Formula; Space group; Case; experimental value; Theory; Remark; Result
Mn6Si3Ge; R3m; -; -; r2SCAN; -; "density of states within about 0.2 eV of the Fermi level 0.573 states/eV per atom; spin polarisation near the Fermi level -1.02 %; largest spin moment on one atom 1.936 μB"
Ir5Ni; Pm; at 4 GPa; -; PBEsol; -; density of states within about 0.2 eV of the Fermi level 1.314 states/eV per atom
uranium copper phosphide (UCu2P2); P-3m1; (10-10) plane strained biaxially by +2.25%; unstrained UCu2P2 (P-3m1): ordered moment = 2 μB (for U); PBEsol+SOC; -; "density of states within about 0.2 eV of the Fermi level 0.973 states/eV per atom; largest spin moment on one atom 1.698 μB; largest orbital moment on one atom, in size 1.905 μB"
FeCo8 intermetallic; I4/mmm; -; -; r2SCAN; -; "density of states within about 0.2 eV of the Fermi level 0.675 states/eV per atom; spin polarisation near the Fermi level -62.42 %; largest spin moment on one atom 2.868 μB"
Ti2Fe3Al intermetallic; P4/mmm; -; -; PBEsol; -; density of states within about 0.2 eV of the Fermi level 0.961 states/eV per atom
hafnium tungsten selenide (HfWSe4); P2/m; -; -; LDA; -; density of states within about 0.2 eV of the Fermi level 0.531 states/eV per atom
cadmium tin arsenide (CdSnAs2); Cm; in the unit cell of HgSnAs2; -; PBEsol; doubtful: it relaxed to a cell whose proportions differ from the given one's by over 8%; "density of states within about 0.2 eV of the Fermi level 0.189 states/eV per atom; mean Fermi velocity 3.746 10⁵ m/s"
zinc copper tin oxide (ZnCuSn2O6); R3; -; -; PBEsol; -; "density of states within about 0.2 eV of the Fermi level 0.435 states/eV per atom; spin polarisation near the Fermi level -99.75 %; largest spin moment on one atom 0.607 μB"
Ag5Al intermetallic; Cmmm; in the unit cell of Pt5Al; -; HSE06; -; density of states within about 0.2 eV of the Fermi level 0.233 states/eV per atom
Pd2AuCuSn4 intermetallic; P-3m1; in the unit cell of Co2AuCuSn4; -; AM05; -; density of states within about 0.2 eV of the Fermi level 0.332 states/eV per atom
HfNb3Mo3Al intermetallic; R3; -; -; PBEsol; doubtful: the average over energy may be far from the value at the Fermi level itself, and can even change the other way; density of states within about 0.2 eV of the Fermi level 0.666 states/eV per atom
Cu3Au-type Ni3Pt; -; +3% uniaxial deformation along [110], cell otherwise fixed; -; PBEsol; -; "density of states within about 0.2 eV of the Fermi level 1.609 states/eV per atom; mean Fermi velocity 2.552 10⁵ m/s; spin polarisation near the Fermi level -68.38 %; largest spin moment on one atom 0.774 μB; energy relative to the unstrained cell 11.21 meV/atom; uniaxial stress, positive in tension 10.46 GPa"
Mg4ZnGa intermetallic; P4/mmm; +3% uniaxial deformation along [100], cell otherwise fixed; -; SCAN+rVV10; -; density of states within about 0.2 eV of the Fermi level 0.367 states/eV per atom
MgTiCdGa intermetallic; Pmmm; (010) plane strained biaxially by -1.5%; -; LDA+SOC; -; "density of states within about 0.2 eV of the Fermi level 0.489 states/eV per atom; mean Fermi velocity 4.147 10⁵ m/s"
FeCo4Cu3 intermetallic; Pmmm; -; -; LDA; -; "density of states within about 0.2 eV of the Fermi level 1.045 states/eV per atom; spin polarisation near the Fermi level -63.69 %; largest spin moment on one atom 2.490 μB"
β-strontium disilicide; I41/amd; -; -; PBEsol; -; density of states within about 0.2 eV of the Fermi level 0.274 states/eV per atom
WCoNi2Al4 intermetallic; P4/mmm; -; -; LAK; -; "density of states within about 0.2 eV of the Fermi level 0.331 states/eV per atom; spin polarisation near the Fermi level 2.46 %; largest spin moment on one atom 1.581 μB"
CoCu3Pt4 intermetallic; P4/mmm; -; -; N12; -; "density of states within about 0.2 eV of the Fermi level 0.826 states/eV per atom; spin polarisation near the Fermi level -29.67 %; largest spin moment on one atom 1.847 μB"
Y3Pd2Cd intermetallic; P4/mmm; -; -; HSE06; -; density of states within about 0.2 eV of the Fermi level 0.674 states/eV per atom
Co2Te; Cmcm; -; -; HSE06; -; "density of states within about 0.2 eV of the Fermi level 0.287 states/eV per atom; spin polarisation near the Fermi level 15.88 %; largest spin moment on one atom 1.916 μB"
titanium vanadium silicide (TiVSi); P4/nmm; in the unit cell of HfVSi; -; LAK; -; density of states within about 0.2 eV of the Fermi level 0.567 states/eV per atom
zirconium tantalum germanide (Zr2TaGe6); C222; -; -; PBEsol; -; density of states within about 0.2 eV of the Fermi level 0.304 states/eV per atom
Co4Ni3Pd intermetallic; P-6m2; -; -; LDA; -; "density of states within about 0.2 eV of the Fermi level 1.035 states/eV per atom; spin polarisation near the Fermi level -69.31 %; largest spin moment on one atom 1.689 μB"
Nb2Co; P-3m1; -3% biaxial strain in the (0001) plane, other dimensions held; -; PBEsol; -; "density of states within about 0.2 eV of the Fermi level 0.900 states/eV per atom; spin polarisation near the Fermi level 18.47 %; largest spin moment on one atom 0.801 μB; magnetocrystalline anisotropy (positive for an easy axis) 0.019 meV/atom; magnetocrystalline anisotropy per volume (positive for an easy axis) 0.220 MJ/m³; orbital moment of the most magnetic element 0.040 μB"